First-principles data

ThSbTe (space group P4/nmm) | r2SCAN+rVV10 | cell volume per atom 29.8 Å³ per atom
cadmium metagermanate ilmenite (space group R-3) | r2SCAN+rVV10 | net magnetization 0.00 Bohr magnetons per atom
K2AsF5 (space group Cmcm) | r²SCAN | mass density 3.29 g/cm3 | formation energy ΔEcp relative to the most competing phases -34 meV/atom | cohesive energy per atom 3.81 eV atom⁻¹
Ga2TeSe (space group P-3m1) | HSE | theoretical band gap 1.20 eV [measured: GaTe0.5Se0.5 (alloy, monoclinic, C2/m): band gap = 1.8 eV (nanostructure, photoluminescence)]
Cu3Au-type InPt3 | r²SCAN | net magnetization 0.00 Bohr magnetons per atom
monoclinic Pt2LaGe2 (space group P21/c) | r²SCAN | theoretical band gap 0.00 eV [measured: band gap = 0 eV (a metal, no gap)]
TlSnF7 (space group P21) | r2SCAN+rVV10 | formation energy ΔEcp relative to the most competing phases 10 meV/atom
CuInSe2, doped with 10^18 cm⁻³ Zn, grown at 450 °C with anion share 0.8 and copper share 0.5 | VASP (PBEsol) | log₁₀ of the free-hole density nh in cm⁻³ 20.55 | acceptor ionization energy EA 0.0386 eV | base-10 logarithm of the equilibrium solubility in cm⁻³ 21.05 | supersaturation of the dopant -0.440 eV